r²SCAN+rVV10 gives Nb2CSb2 (R-3m) a formation energy of -0.40 eV per atom.
DFT-r2SCAN gives Ta3 Ti1 W4 (Immm, #71) a formation energy of -0.03 eV per atom.
DFT-r2SCAN gives La5AuZn4 (P4/mmm) a formation energy of -0.43 eV per atom.
r²SCAN+rVV10 predicts that C3BiH9 (P-1) has a formation energy of -0.05 eV per atom.
DFT-r2SCAN gives C1 Te1 Y2 (P63/mmc, #194) a formation energy of -1.09 eV per atom.
DFT-r2SCAN predicts that TaFeSi (Pnma) has a formation energy of -0.53 eV per atom.
DFT-r2SCAN gives Au1 Ta3 (P4/mmm, #123) a formation energy of -0.04 eV per atom.
DFT-r2SCAN gives Hf1 Zn1 Zr1 (Fmmm, #69) a formation energy of -0.18 eV per atom.
r²SCAN+rVV10 gives C6H6BiCl4N3 (P-1, #2) a formation energy of -0.31 eV per atom.
In the lab, Cl6 Cs2 Gd1 Na1 (Fm-3m) shows a formation enthalpy of -2380 kJ/mol, or -2.467 eV/atom (ideal cryolite (elpasolite), cubic, single crystal, 298 K, solution calorimetry with thermochemical cycle). r²SCAN+rVV10 predicts that Cl6 Cs2 Gd1 Na1 (Fm-3m, #225) has a formation energy of -2.52 eV per atom.
DFT-r2SCAN predicts that H2 O2 P1 Rb1 (Pnma, #62) has a formation energy of -1.44 eV per atom.
DFT-r2SCAN gives Mo1 Nb2 Ru1 (P4/mmm, #123) a formation energy of -0.28 eV per atom.